DFT results

Crystal	Symmetry	Case	Theory	Remark	Result	observed
Fe1 Nb2 O9 Sr3	P-3m1	-	PBE+U	-	atomic volume 13.3 Å³/atom	-
ScGaN2	P3m1	+1% biaxial strain in the (11-20) plane	revPBE	-	theoretical electronic band gap 2.08 eV	-
rhombohedral Sb	R-3m	at 2 GPa	DFT-LDA	doubtful	D(E) averaged from about 0.2 eV below to about 0.2 eV above E_F 0.078 states/eV per atom	-
L10 NiFe	P4/mmm	(001) plane strained biaxially by +0.5%	DFT (PBE)	-	D(E) averaged from about 0.2 eV below to about 0.2 eV above E_F 0.640 states/eV per atom; average band velocity magnitude at E_F 4.675 10⁵ m/s; spin polarisation near the Fermi level -47.32 %; maximum spin magnetic moment on a single atom 2.645 μB; E_strained − E_unstrained 0.436 meV/atom; average in-plane stress (tensile positive) 1.237 GPa	unstrained Fe0.5Ni0.5 (alloy, Fm-3m): ordered moment 2.6 μB (for Fe, neutron diffraction and magnetometry)
Al2 Ga1 In4 P7	R3m	under an applied pressure of 2 GPa	DFT (PBE)	-	theoretical smallest direct gap 1.004 eV	-
Ce1 Ru2 Si2	I4/mmm	(001) plane strained biaxially by -1%	SevenNet-0 (machine-learned potential)	-	atomic volume 17.0 Å³/atom	unstrained Ce1 Ru2 Si2 (I4/mmm): volume 17.15 Å³/atom (diffraction)
C5 Nb2 Ta3	C2/m	-	DFT (PBEsol)	doubtful: it includes the strain energy of another functional's geometry	formation energy -0.66 eV per atom	-
As1 Ga5 P4	Cm	-	r2SCAN meta-GGA	doubtful	effective mass of electrons 0.30 m_0	-